Simulation summary

compound, space group, measured, theory, volume [Å³/atom]
K2PdP2, No. 63, volume 26.05 Å³/atom (diffraction), r2SCAN+rVV10, 26